DFT results

Al2 Ni1 Rh1 (space group Fm-3m) by DFT-PBEsol → E_form -0.8 eV atom⁻¹
V6Ga2C (space group I4/mmm), -0.75% biaxial strain in the (100) plane by DFT (r2SCAN) → cell parameter along the c axis 6.890 Å, density ρ 6.594 g/cm³, ⟨dNN⟩ 2.154 Å, shortest center-to-vertex distance in the C coordination polyhedron 1.964 Å, distance from carbon to the furthest atom in its first coordination sphere 2.042 Å
Al3 O2 S1 Y9 (space group P-3m1) by AM05 → calculated energy band gap 0.0 eV
Al1 Li1 Se2 (space group I-42d), -2.4% uniaxial deformation along [100] by hybrid DFT (HSE06) → calculated Eg (direct) 4.030 eV, directional harmonic mean hole mass ⟨1/mh*⟩⁻¹ 0.597 mₑ, E(ε) − E(0) 1.532 meV atom⁻¹, σ (uniaxial, tension positive) -0.850 GPa [measured: unstrained Al1 Li1 Se2 (Pna21): band gap 3.6 eV (powder, optical band gap)]
Pb3 S3 Sn1 Te1 (space group Amm2) by DFT (r2SCAN) → average volume per atom 28 Å³ per atom
Ni1 O6 Pb1 Te1 (space group P312) by DFT (r2SCAN) → average volume per atom 13 Å³ per atom
Hf2 Mn1 Ni2 (space group Immm) by DFT-PBEsol → average volume per atom 15 Å³ per atom
C20H10N2 (space group P-1), pressure: 6 GPa by DFT (LDA) (remark: doubtful) → directional harmonic mean hole mass ⟨1/mh*⟩⁻¹ 2.120 mₑ